Simulation summary

compound	space group	case	theory	remark	result	experimental value
Li2TiCl6	P-31m	(10-12) surface	r²SCAN+rVV10	-	surface energy σ 0.19 J m⁻²	-
AcSnI	P-3m1	-	r²SCAN+rVV10	-	net magnetic moment μ 0.00 μ_B/atom	-
HfO2: monoclinic HfO2 with 1 C and 2 F added, structure f1b87f	-	-	r²SCAN	-	energy relative to the starting structure -3.16 eV	-
RaAuAs	Cmcm	-	r²SCAN+rVV10	-	mean atomic volume 30.8 Å³ per atom	-
Ca2LaYNi8	R3m	-	r²SCAN	-	mean atomic volume 15.3 Å³ per atom	-
NiAs-type ScTe	P6_3/mmc	-	GGA-PBE	-	mean atomic volume 25.7 Å³ per atom	-
Mg-doped CuGaO2 (10^20.7 cm⁻³) grown at 630 °C with an anion share of 0.6 and a Cu share of 1	-	-	VASP (PBEsol)	-	log10 of the hole concentration in cm⁻³ 19.57; acceptor ionization energy 0.452 eV; log10 of the compensating charge density in e/cm³ 14.56	-
orthorhombic AgInS2	-	-	r²SCAN	-	density 4.83 g/cc; E_compound − E_competing phases -31 meV/atom; atomization energy per atom 3.37 eV per atom	AgInS2 (chalcopyrite, I-42d): density 5 g/cm³ (low-temperature form)
ThHfSi	I4/mmm	-	r²SCAN	-	E_form -0.57 eV per atom	-
H3CO–Si(μ-O)Si(CH2)–NH2 dimer subjected to +2% strain	-	-	VASP (PBE, half hole)	-	O 1s core-level shift 0.14 eV; Si 2p core-level shift of the right atom 1.39 eV	-
Sc3Cu4Ge4 (121)	Immm	-	r²SCAN	-	r2SCAN-calculated energy of nondissociative adsorption of NH3 -1.25 eV	-
LuCoNi	Imma	-	r²SCAN	-	maximum local moment m_max 1.44 μ_B; μ_0M_s 0.31 T; absolute value of the spin polarization at E_F 48 %; E(lowest non-FM order) − E(FM) 6 meV per magnetic atom	-
La4Pb	I4/m	(101) surface	r²SCAN+rVV10	-	surface energy σ 1.00 J m⁻²	-
SnGeO3	R-3	-	vdW-DF3-opt2	-	density 5.26 g/cc; E_compound − E_competing phases -21 meV/atom	-
Cs2PO3	C2/m	-	r²SCAN	-	hole self-trapping energy 1.08 eV; STH level depth 2.49 eV	-
AgTa3O8	C2/c	N on O's site	the study of a defect (r²SCAN, against HSE06's band edges)	-	defect formation energy E_f (E_F at midgap, most favorable chemical potentials) 3.85 eV	-
dimer-reconstructed surface with H3CO–Si–CH2–Si(O)–Br units at an applied strain of +1%	-	-	GGA-PBE	-	sum of the strain and steric energies 1.38 eV per dimer; IE 4.47 eV	-
TlCu27I28	P3	-	HSE	-	calculated band gap 2.80 eV	-
Cs3BrCl2	P4/mmm	-	DD-RSH-CAM with spin-orbit coupling	-	calculated smallest vertical gap relative to the band gap E_g, both from DD-RSH-CAM 0.00 eV	-
Si: silicon with 1 Li and 1 H added, and 1 Si removed, in charge state −2, structure 1caf13	-	-	our DFT code (PBEsol)	-	energy relative to the starting structure 0.05 eV	-
La5Ni2Ir3	Immm	-	GGA-PBEsol	-	mean atomic volume 23.4 Å³ per atom	-
cubic perovskite BaPaO3	-	-	HSE	-	calculated band gap 1.46 eV	-
millerite (NiS)	R3m	(10-11) facet, no spin	GGA-PBE	perhaps lowered by a distortion	surface energy σ 0.52 J m⁻²	-
MgBe2MoO6	R-3	-	r²SCAN+rVV10	-	E_form -2.54 eV per atom	-
Ba2Pd2H	Amm2	-	GGA-PBEsol	-	density 7.07 g/cc; density of states at the Fermi level 0.25 per eV per atom	-
IrB3S3	Cm	-	r²SCAN	-	E_form -0.37 eV per atom	-
HoIrSi3	I4mm	H interstitial	r²SCAN	4f moments left out	single-atom hydrogen binding energy in the host -0.70 eV; relaxation volume of one H interstitial 4.5 Å^3; change in total magnetic moment of the cell on adding one H atom 0.00 μ_B	-
Rb2Mo2O7	C2/c	-	r²SCAN	-	density 3.68 g/cc; E_compound − E_competing phases 20 meV/atom; atomization energy per atom 5.19 eV per atom	-
Ag2PbO2	C2/c	-	r²SCAN+rVV10	-	mean atomic volume 17.1 Å³ per atom	volume 17.30 Å³/atom (diffraction)
Al20Ga16N36:(Li–O)	-	-	HSE06 multiphonon capture (equal parabolas, linear coupling) plus radiative capture	-	log₁₀ C_p -6.06 cm³/s	-
vacancy-ordered double perovskite Cs2SnCl6	Fm-3m	-	r²SCAN+rVV10	-	density 3.65 g/cc; E_compound − E_competing phases -95 meV/atom; atomization energy per atom 3.32 eV per atom	-
U2SbAs3	P-4m2	(001) surface	RPBE	-	E_ad of H using RPBE 0.26 eV; *CO adsorption energy ΔE from RPBE -0.54 eV; H adsorption energy minus CO adsorption energy (RPBE) 0.80 eV	-